DFT results

Ga₂ZnO₄ spinel, Zr-for-Zn substitution (Zr_Zn), 1 out of 8; DFT (r2SCAN); calculated maximum gap around the Fermi energy: 3.008 eV; calculated ε(lowest unoccupied) − ε(highest occupied): 0.000 eV
B4P2AsSb [P-4m2], S substituting for As, 1 in 8; hybrid DFT (HSE06); calculated maximum gap around the Fermi energy: 1.190 eV; calculated ε(lowest unoccupied) − ε(highest occupied): 0.000 eV
SnTlCl₃ [#148], neutral Sn vacancy (V_Sn), supercell size: 30 atoms; HISS; calculated maximum gap around the Fermi energy: 3.127 eV; calculated ε(lowest unoccupied) − ε(highest occupied): 3.127 eV
Al₃In₅Sb₈ [#8], neutral interstitial Al (Alᵢ), supercell size: 48 atoms; hybrid DFT (HSE06); calculated maximum gap around the Fermi energy: 0.584 eV; calculated ε(lowest unoccupied) − ε(highest occupied): 0.000 eV
LiRbTe [#129], neutral H in an interstitial position (Hᵢ), supercell size: 48 atoms; AM05; calculated maximum gap around the Fermi energy: 1.971 eV; calculated ε(lowest unoccupied) − ε(highest occupied): 0.337 eV
SnMgSi₂O₇ [#5], Al-for-Si substitution (Al_Si), 1 out of 6; DFT (PBEsol); calculated maximum gap around the Fermi energy: 2.896 eV; calculated ε(lowest unoccupied) − ε(highest occupied): 0.449 eV
CdVI₄, neutral vanadium vacancy (Vac_V) in a sheet, supercell size: 36 atoms; DFT (r2SCAN); calculated maximum gap around the Fermi energy: 1.219 eV; calculated ε(lowest unoccupied) − ε(highest occupied): 0.058 eV
CdCu₂SiSe₄ [#31], Au-for-Cd substitution (Au_Cd), 1 out of 4; hybrid DFT (HSE06); calculated maximum gap around the Fermi energy: 1.523 eV; calculated ε(lowest unoccupied) − ε(highest occupied): 0.000 eV
CdGeP₂ chalcopyrite, Ca-for-Cd substitution (Ca_Cd), 1 out of 8; DFT (PBEsol); calculated maximum gap around the Fermi energy: 0.836 eV; calculated ε(lowest unoccupied) − ε(highest occupied): 0.836 eV [experimental value: undoped CdGeP2 (I-42d): band gap = 1.8 eV]
Zn₁₇BeTe₁₈ [#160]; HISS; calculated maximum gap around the Fermi energy: 2.670 eV; calculated ε(lowest unoccupied) − ε(highest occupied): 2.670 eV
Cu₂BaTe₂ [#62]; rev-vdW-DF2; calculated maximum gap around the Fermi energy: 0.510 eV; calculated ε(lowest unoccupied) − ε(highest occupied): 0.510 eV
In₂Ag₂S₃Te [#5], P-for-S substitution (P_S) (site 2 of 2), 1 out of 12; HISS; calculated maximum gap around the Fermi energy: 1.156 eV; calculated ε(lowest unoccupied) − ε(highest occupied): 1.156 eV; total magnetic moment per cell: 1 μB; max. atomic spin moment ms: 0.408 μB
Zn₄STe₃ [#156]; hybrid DFT (HSE06); calculated maximum gap around the Fermi energy: 1.386 eV; calculated ε(lowest unoccupied) − ε(highest occupied): 1.386 eV
Al₂Ga₃Sb₅ [#5], B-for-Al substitution (B_Al), 1 out of 8; B1WC; calculated maximum gap around the Fermi energy: 1.495 eV; calculated ε(lowest unoccupied) − ε(highest occupied): 1.495 eV [experimental value: Al0.4Ga0.6Sb (alloy, F-43m): band gap = 1.16 eV (300 K, cast ingot, p-type 8.6e17 to 2.8e18 cm-3, optical)]
VTiO₄ [#26], Fe-for-vanadium substitution (Fe_V), 1 out of 4; r2SCANh; calculated maximum gap around the Fermi energy: 1.350 eV; calculated ε(lowest unoccupied) − ε(highest occupied): 1.350 eV; total magnetic moment per cell: 7 μB; max. atomic spin moment ms: 3.994 μB
CuHgSeBr [Pmma], Cd substituting for Hg (site 2 of 2), 1 in 8; hybrid DFT (HSE06); calculated maximum gap around the Fermi energy: 1.642 eV; calculated ε(lowest unoccupied) − ε(highest occupied): 1.642 eV
GaP [#136], N-for-P substitution (N_P), 1 out of 16; CAM-B3LYP; calculated maximum gap around the Fermi energy: 4.321 eV; calculated ε(lowest unoccupied) − ε(highest occupied): 4.321 eV [experimental value: undoped GaP (zinc blende, F-43m): band gap = 2.26 eV (indirect)]
hexagonal LiO [#194], As-for-O substitution (As_O), 2.78% As doping; HSEsol (remark: doubtful); calculated maximum gap around the Fermi energy: 1.261 eV [experimental value: undoped LiO (P63/mmc): optical gap = 3.0 eV (powder, 295 K, UV/Vis diffuse reflectance)]
Y₂CsF₇ [#65], O-for-F substitution (O_F) (site 2 of 3), 1 out of 21; DFT (r2SCAN); calculated maximum gap around the Fermi energy: 4.613 eV; calculated ε(lowest unoccupied) − ε(highest occupied): 2.054 eV
Al₈As₃Sb₅ [#6], neutral Al vacancy (V_Al) (site 4 of 6), supercell size: 64 atoms; DD-RSH-CAM; calculated maximum gap around the Fermi energy: 0.752 eV; total magnetic moment per cell: 1 μB; max. atomic spin moment ms: 0.211 μB
SrBPO₅ [#144]; r2SCANh; calculated maximum gap around the Fermi energy: 7.250 eV; calculated ε(lowest unoccupied) − ε(highest occupied): 7.250 eV
Sn4PtS10 [P-3m1], neutral S vacancy (site 4 of 5), 45-atom cell; RS-DDH+SOC; calculated maximum gap around the Fermi energy: 1.580 eV; calculated ε(lowest unoccupied) − ε(highest occupied): 1.580 eV
VHfBr₆ [#162], neutral Li in an interstitial position (Liᵢ), supercell size: 24 atoms; HSE06+D3(BJ); calculated maximum gap around the Fermi energy: 1.590 eV; total magnetic moment per cell: 8 μB; max. atomic spin moment ms: 2.526 μB
CrRbS₂O₈ [#147]; hybrid DFT (HSE06); calculated maximum gap around the Fermi energy: 5.036 eV; calculated ε(lowest unoccupied) − ε(highest occupied): 5.036 eV; max. atomic spin moment ms: 2.603 μB
Al₂GaSc₃N₆ [#6], neutral interstitial N (Nᵢ), supercell size: 24 atoms; hybrid DFT (HSE06); calculated maximum gap around the Fermi energy: 1.039 eV; calculated ε(lowest unoccupied) − ε(highest occupied): 0.000 eV
hexagonal GaInO₃, Lu-for-In substitution (Lu_In), 1 out of 6; DFT-LDA; calculated maximum gap around the Fermi energy: 1.687 eV; calculated ε(lowest unoccupied) − ε(highest occupied): 1.687 eV [experimental value: undoped GaInO3 (β-Ga2O3 type, C2/m): band gap = 3.3 eV (approximate)]
Zn₃HgSe₄ [#156], Ag-for-Hg substitution (Ag_Hg), 1 out of 4; hybrid DFT (HSE06) (remark: doubtful); calculated maximum gap around the Fermi energy: 1.172 eV; total magnetic moment per cell: 0.000 μB; max. atomic spin moment ms: 0.000 μB
Al₂InP₃ [#146], Ge-for-Al substitution (Ge_Al) (site 1 of 2), 1 out of 16; MS-B86bl; calculated maximum gap around the Fermi energy: 1.350 eV; calculated ε(lowest unoccupied) − ε(highest occupied): 0.083 eV
Ag₄Cl₃Br [#121], Se-for-Cl substitution (Se_Cl) (site 2 of 2), 1 out of 12; DFT (r2SCAN); calculated maximum gap around the Fermi energy: 1.273 eV; calculated ε(lowest unoccupied) − ε(highest occupied): 0.000 eV
Ba2In2O5 [P4/mmm], Cd substituting for In, 1 in 8; PBEsol0 (remark: doubtful); calculated maximum gap around the Fermi energy: 0.978 eV; total magnetic moment per cell: 0.000 μB; max. atomic spin moment ms: 0.000 μB [experimental value: Ba2In2O5 (Ima2): optical gap = 2.94 eV (at an unstated temperature, by diffuse reflectance spectroscopy, on a polycrystal)]
BaNb2O6 [Pbam]; DD-RSH-CAM; calculated maximum gap around the Fermi energy: 5.167 eV; calculated ε(lowest unoccupied) − ε(highest occupied): 5.167 eV [experimental value: BaNb2O6 (C2221): band gap = 3.77 eV (powder, diffuse reflectance)]
Al₃GaIn₃P₇ [#160], Sn-for-In substitution (Sn_In) (site 1 of 3), 1 out of 9; hybrid DFT (HSE06); calculated maximum gap around the Fermi energy: 1.680 eV; calculated ε(lowest unoccupied) − ε(highest occupied): 0.000 eV